Simulation summary

HSE06 hybrid DFT run on SnTiCa2O6 (space group Pmm2) finished: calculated direct gap Eg,dir = 4.854 eV
DFT-LDA run on AlGa6InN8 (space group Cm), +3% strain applied along the [100] axis finished: calculated direct gap Eg,dir = 1.315 eV
rSCAN run on SiO2 (space group Pna21) finished: calculated direct gap Eg,dir = 6.164 eV [experiment: SiO2 (P42/mnm): optical gap = 8.75 eV (single crystal, 290 K, optical absorption threshold)]
HSE06@PBE run on Mo4S5Se3 (space group Cm), -3.6% biaxial strain in the (100) plane, other dimensions held finished: calculated direct gap Eg,dir = 1.567 eV
GGA-PBE run on GaTe, sheet finished: calculated direct gap Eg,dir = 1.630 eV
GGA-PBEsol run on ZrO2 (space group P42/nmc), +2% uniaxial strain along [110] finished: calculated direct gap Eg,dir = 3.920 eV [experiment: ZrO2 (tetragonal, P42/nmc): smallest direct gap = 5.87 eV (film, nanostructure, 5 nm layers in Al2O3 nanolaminate, Al2O3 absorption subtracted, optical transmission and reflection)]
GGA-PBEsol run on delafossite ScAgO2 (space group R-3m) finished: calculated direct gap Eg,dir = 2.692 eV
HSEsol run on h-BN (space group P63/mmc), under uniaxial strain of -2.4% in the [1-100] direction, other dimensions fixed finished: calculated direct gap Eg,dir = 4.874 eV [experiment: BN (hexagonal (layered), P63/mmc): smallest direct gap = 6.42 eV (film, 300 K, photocurrent excitation spectroscopy)]
PBE0 run on Ba2CsPCl2 (space group P-6m2) finished: calculated direct gap Eg,dir = 2.586 eV
HSE06 hybrid DFT run on TiSnS4 (space group Pc), +2.4% biaxial strain in the (001) plane, other dimensions held (remark: doubtful: the k-points may have missed a band edge, or a crossing of bands) finished: calculated direct gap Eg,dir = 1.096 eV
GGA-PBE run on LiF (space group Fm-3m), pressure: 7.5 GPa finished: calculated direct gap Eg,dir = 9.450 eV [experiment: LiF (Fm-3m) at ambient pressure: band gap = 14.2 eV (bulk)]
vdW-DF-C09 run on ordered Cd0.8Hg0.2Se (space group Cm) finished: calculated direct gap Eg,dir = 0.303 eV
GGA-PBEsol run on marcasite-type RuP2 (space group Pnnm), +1% uniaxial strain along [100] finished: calculated direct gap Eg,dir = 0.944 eV
GW (G0W0 from PBE) run on ordered Ge0.5Si0.5O2 (space group P63), pressure: 9 GPa finished: calculated direct gap Eg,dir = 7.679 eV
GGA-PBE run on Al2InBN4 (space group Cm) finished: calculated direct gap Eg,dir = 1.715 eV
rev-vdW-DF2 run on MoSSe (space group P63mc) finished: calculated direct gap Eg,dir = 1.524 eV
GGA-PBE run on Sc2InY2N5 (space group Immm), at 6 GPa finished: calculated direct gap Eg,dir = 0.610 eV
DFT-LDA run on B1 InN finished: calculated direct gap Eg,dir = 0.961 eV [experiment: InN (P63mc): band gap = 0.7 eV (photoluminescence)]
PBE0@PBE run on wurtzite GaP (space group P63mc) finished: calculated direct gap Eg,dir = 2.697 eV [experiment: GaP (wurtzite, P63mc): band gap = 2.13 eV (nanostructure, 4 K)]
GGA-PBEsol run on cubic CsPbF3 (space group Pm-3m) finished: calculated direct gap Eg,dir = 2.597 eV
GGA-PBEsol run on Na2KSbCl6 (space group P4/m) finished: calculated direct gap Eg,dir = 1.218 eV
DFT-LDA run on Al2O3 (space group R3m), ε_biax = +1.5% in the (0001) plane finished: calculated direct gap Eg,dir = 3.982 eV [experiment: unstrained Al2O3 (sapphire, R-3c): band gap = 9.0 eV]
GW (G0W0 from PBE) run on cubic LaAlO3 (space group Pm-3m) finished: calculated direct gap Eg,dir = 4.973 eV [experiment: LaAlO3 (R-3c): band gap = 5.6 eV (single crystal, optical measurement)]
HSE06@PBE run on SnGeSi4N8 (space group Pm), +2.4% uniaxial strain along [100], other dimensions held finished: calculated direct gap Eg,dir = 3.874 eV
HSE06 hybrid DFT run on ordered In0.875Al0.125As (space group Pmm2), ε_biax = +1.5% in the (001) plane finished: calculated direct gap Eg,dir = 0.502 eV
HSE06 hybrid DFT run on MoS2, sheet, +1.5% biaxial strain in its plane finished: calculated direct gap Eg,dir = 2.109 eV
HSE06 hybrid DFT run on YGaN2 (space group P3m1) finished: calculated direct gap Eg,dir = 2.522 eV
PBE+D2 run on ordered Si0.5Ge2.5N4 (space group Pm), +0.75% strain applied along the [001] axis finished: calculated direct gap Eg,dir = 2.539 eV
HSEsol run on BiOBr (space group Pnma), +2.25% biaxial strain in the (001) plane, other dimensions held finished: calculated direct gap Eg,dir = 3.758 eV [experiment: unstrained BiOBr (P4/nmm): smallest direct gap = 3.0 eV (293 K, optical absorption)]
DFT-LDA run on GeBiSb3Te7 (space group P3m1) (remark: doubtful: the gap is so narrow that the bands may be crossed or inverted) finished: calculated direct gap Eg,dir = 0.134 eV
HSE06@PBE run on Zn4S3Se (space group P3m1), at 4.5 GPa finished: calculated direct gap Eg,dir = 2.979 eV
AM05 run on PbCdSSe (space group Pmm2), keeping the CdHgSSe lattice finished: calculated direct gap Eg,dir = 1.182 eV